## infinite-layer CaCuO₂, -1.5% isotropic strain within the (100) plane
DFT-PBEsol results
volume: 11.3 Å³/atom

## BiInSe₂Te (space group R3m)
vdW-DF-C09 results
hole effective mass (harmonic mean over directions): 0.296 m0

## WTe₂, 2D sheet, under an in-plane biaxial strain of -1.5%
PBE+SOC results
ionization energy: 4.36 eV

## TaNb₅As₂P₄ (space group Imm2), +0.5% isotropic strain within the (001) plane
DFT-PBEsol results
largest Nb–ligand distance in the first coordination shell: 2.601 Å
out-of-plane strain normal to (001): -0.468 %

## Co4NiSi10 (space group R-3m), +3% shear strain between [1-100] and [0001]
MACE-MPA-0 (machine-learned potential) results
strain energy: 2.234 meV per atom
shear stress component: 1.843 GPa

## In₃GaAlP₅ (space group R3m)
PBE0 results
theoretical VBM–CBM gap: 2.30 eV

## CsPbBr2Cl (space group P4/mmm), -2% biaxial strain in the (110) plane
DFT (LDA) results
unit-cell parameter a: 5.797 Å
c lattice constant: 5.400 Å
mass per unit volume: 4.903 g cm⁻³
average nearest-neighbor distance: 3.032 Å
minimum first-shell coordination distance d_min of Cs: 3.961 Å
largest Cs–ligand distance in the first coordination shell: 4.182 Å

## Ni6CuO8 (space group Fm-3m)
PBE+U results
total magnetic moment per atom: 0.03 μB per atom

## MgZnO₂ (space group P-4m2), -1% isotropic strain within the (001) plane
DFT-r2SCAN results
volume: 11.8 Å³/atom

## Ga₂AlP₃ (space group I-4m2)
DFT-PBE results
elastic stiffness constant C13: 55.41 GPa
elastic stiffness constant C33: 124.6 GPa
elastic stiffness constant C44: 62.89 GPa
polycrystalline Poisson's ratio ν (Hill average): 0.239
empirically estimated Vickers hardness: 7.520 GPa
longitudinal sound velocity vl (polycrystalline): 6.495 km s⁻¹

## Cd₃HgS₃Se (space group Pm), uniaxial strain ∥ [001]: -1.5%
DFT-PBEsol results
largest Hg–ligand distance in the first coordination shell: 2.628 Å
mean strain normal to the load axis: 0.543 %

## AuHO₂, 2D sheet, +1.5% uniaxial strain along the shortest lattice vector, other dimensions fixed
PBE0@PBE results
theoretical direct band gap: 4.077 eV

## ZrSnSSe₃, 2D sheet, uniaxial Δa/a0 = +1.2%, with a the shortest lattice vector
HSE03 results
remark: doubtful: the run may have ended in a false, metastable or unconverged electronic or spin state
workfunction: 6.36 eV

## Sr₃Ti₂SnO₉ (space group P-3m1)
mBJ results
CBM effective mass: 1.71 m0

## AuBe5-type ZrNi₅ (space group F-43m), +2.4% equibiaxial strain in (111), other strain components zero
DFT-PBE results
density of electronic states g(E) within roughly 0.2 eV on either side of the Fermi level: 1.217 states/eV per atom
degree of spin polarisation around EF: -30.02 %
largest atomic spin magnetic moment: 0.332 μ_B
strain energy: 17.26 meV per atom
average in-plane stress (tensile positive): 8.853 GPa

## Ge₂SSe, 2D sheet, uniaxial Δa/a0 = +2%, with a the shortest lattice vector
DFT-PBEsol results
remark: without LO-TO splitting
highest Γ-point phonon frequency: 315 cm-1

## rutile TeO₂
SCAN results
remark: doubtful: it includes the strain energy of another functional's geometry
ΔHf: -0.87 eV atom⁻¹
lab value: TeO2 (P43212): formation enthalpy = -322.7 kJ/mol, or -1.115 eV/atom (298.15 K)

## Ga₂AlN₃ (space group Cc), -2% isotropic strain within the (001) plane
DFT-PBE results
hole effective mass (harmonic mean over directions): 0.491 m0
strain energy: 12.91 meV per atom
average in-plane stress (tensile positive): -9.281 GPa

## FePt (space group Pm-3m)
DFT-PBE results
remark: not the ground state
total magnetic moment per atom: 1.73 μB per atom
lab value: FePt (P4/mmm): saturation moment per atom = 1.7 μB (magnetization)

## HfTi3Nb2N6 (space group P3m1), at 2 GPa
DFT-r2SCAN results
volume: 10.2 Å³/atom

## Re₂MoO₉ (space group Cmmm)
r²SCAN+rVV10 results
remark: doubtful
density of electronic states g(E) within roughly 0.4 eV on either side of the Fermi level: 0.288 states/eV per atom

## CuPt-ordered GaAlAs₂ (space group R3m), uniaxial strain ∥ [0001]: -1.5%
DFT-PBE results
remark: without LO-TO splitting
highest Γ-point phonon frequency: 359 cm-1

## MgCdZn₂Te₄ (space group Cm), +1.5% isotropic strain within the (001) plane
DFT-PBE results
unit-cell parameter a: 15.13 Å
b-axis lattice constant: 4.562 Å
c lattice constant: 7.743 Å
mass per unit volume: 4.919 g cm⁻³
average nearest-neighbor distance: 2.729 Å
minimum first-shell coordination distance d_min of Te: 2.686 Å

## WPtS₄ (space group C2/m)
PBE+D3(BJ) results
mean distance between the tungsten site and the 6 closest atoms: 2.410 Å

## GeSi3O8 (space group C2), -3% uniaxial strain along [001], other dimensions held
DFT-PBEsol results
average nearest-neighbor distance: 1.634 Å
minimum first-shell coordination distance d_min of O: 1.620 Å
largest O–ligand distance in the first coordination shell: 1.744 Å

## RuCo₁₁ (space group Pmm2), -2% isotropic strain within the (001) plane
MACE-MPA-0 (machine-learned potential) results
strain energy: 11.50 meV per atom
average in-plane stress (tensile positive): -8.666 GPa

## LaNi₃ (space group R-3m), +1% isotropic strain within the (0001) plane
CHGNet 0.3.0 (machine-learned potential) results
volume: 15.5 Å³/atom
lab value: unstrained LaNi3 (R-3m): volume = 15.56 Å³/atom (diffraction)

## 4H-SiC, input structure in space group P63mc
non-SCC DFTB (tight binding) results
structural energy difference relative to the R3m form: 4.00 meV per atom

## Mg₃GeO₄ (space group Cm)
r²SCAN+rVV10 results
ΔHf: -2.46 eV atom⁻¹

## γ-P3N5 (space group Imm2), at 6 GPa
WC results
volume: 8.9 Å³/atom
lab value: P3N5 (Imm2) at ambient pressure: volume = 9.25 Å³/atom (diffraction)

## PdNi₂ (space group Immm), +1.5% strain along the [001] axis, no transverse cell relaxation
DFT-PBE results
total magnetic moment per atom: 0.60 μB per atom

## Cd3Be3SSe5 (space group P3m1)
MACE-MPA-0+D3(BJ) (machine-learned potential) results
remark: without LO-TO splitting
highest Γ-point phonon frequency: 568 cm-1